DFT results

Compound  Symmetry  System  Method  Result  experiment
K2SrP6  R-3m  -  LAK  formation energy -0.62 eV per atom  -
FeNb2S4  Cc  -  r2SCAN+rVV10  formation energy -1.13 eV per atom  -
MnPtF6  R-3  -  DFT (r2SCAN)  formation energy -2.11 eV per atom  -
Mn4NbS8  Cm  -  DFT (r2SCAN)  formation energy -0.93 eV per atom  -
VKrF4  P4/mbm  -  r2SCAN+rVV10  formation energy -2.62 eV per atom  -
AgVCl6  R-3  -  DFT (r2SCAN)  electronic permittivity by r2SCAN 11.57  -
Ag2PbCdS4  Pc  -  r2SCAN+rVV10  formation energy -0.30 eV per atom  -
Fe3Al3Cr2O12  R-3  -  r2SCAN+U  bulk modulus 234 GPa  -
AgCdP7  P321  -  DFT (r2SCAN)  calculated band gap 1.49 eV  -
LiGdO2  C2/m  -  DFT (r2SCAN)  density 7.06 g/cm³; energy above competing phases 11 meV/atom; cohesive energy 5.88 eV/atom  -
tantalum borate  I41/a  -  DFT (r2SCAN)  density 8.71 g/cm³; energy above competing phases 208 meV/atom; cohesive energy 6.97 eV/atom  TaBO4 (behierite, I41/amd): density = 7.86 g/cm³
M'-gadolinium tantalate  -  -  DFT (PBE)  density 8.60 g/cm³; energy above competing phases -51 meV/atom; cohesive energy 7.28 eV/atom  -
CsAgHgSe2  Cmme  -  r2SCAN+rVV10  calculated band gap 0.88 eV  -
kesterite-type Cu2ZnSiTe4  -  -  DFT (PBE)  formation energy -0.18 eV per atom  -
RbNaBeF4  P3  -  DFT (r2SCAN)  magnetic moment 0.00 μB per atom  -
GaMoO3  R-3  element: Mo  PBEsol+U+V (U and V by linear response)  band gap by PBEsol+U+V 2.95 eV  -
U4BC3  C2/m  -  DFT (r2SCAN)  formation energy -0.36 eV per atom  -
KCuSe  P63/mmc  -  r2SCANh  volume 24.1 Å³ per atom  volume = 24.06 Å³/atom (diffraction)
KAsSe2  Cc  -  hybrid DFT (HSE06)  calculated band gap 2.29 eV  -
GeAs2O4F2  C2/c  -  DFT (PBE)  volume 19.7 Å³ per atom  -
CoFeS2  Pccm  -  r2SCAN+rVV10  largest atomic moment 2.91 μB; magnetisation 0.00 T; size of the spin polarisation at Fermi level 0.0 %  -
VMnOsSi  F-43m  -  DFT (PBE)  volume 12.4 Å³ per atom  -
TlAu3Se2  R-3m  -  r2SCAN+rVV10  density 9.21 g/cm³; cohesive energy 3.31 eV/atom  -
NaCu4Se4  P63/mmc  -  DFT (r2SCAN)  formation energy -0.39 eV per atom  -
Sb8Te9  R-3m  -  r2SCAN+rVV10  volume 32.5 Å³ per atom  volume = 31.85 Å³/atom (293 K, diffraction)
Ag2Zr5Se11  C2/m  -  r2SCAN+rVV10  magnetic moment 0.00 μB per atom  -
LaMnSi  P4/nmm  -  DFT (PBE)  calculated band gap 0.00 eV  -
TlCoCl3  P63/mmc  -  r2SCAN+rVV10  spin polarisation of a current along its best direction 0.0 %; largest altermagnetic splitting 0.00 eV; mean altermagnetic splitting 0.000 eV; lead of the best altermagnetic order over the best other -389.7 meV per magnetic atom  -
sodium diselenide  Amm2  -  DFT (r2SCAN)  magnetic moment 0.00 μB per atom  -
RbCuHgF6  Cccm  -  DFT (r2SCAN)  largest atomic moment 1.13 μB; magnetisation 0.00 T; lead of parallel spins over the best other order -80 meV per magnetic atom  -
BaSc2F8  Fm-3m  -  DFT (LDA)  formation energy -3.94 eV per atom  -
BaCrO2  Cmcm  -  r2SCAN+U+rVV10  volume 16.7 Å³ per atom  -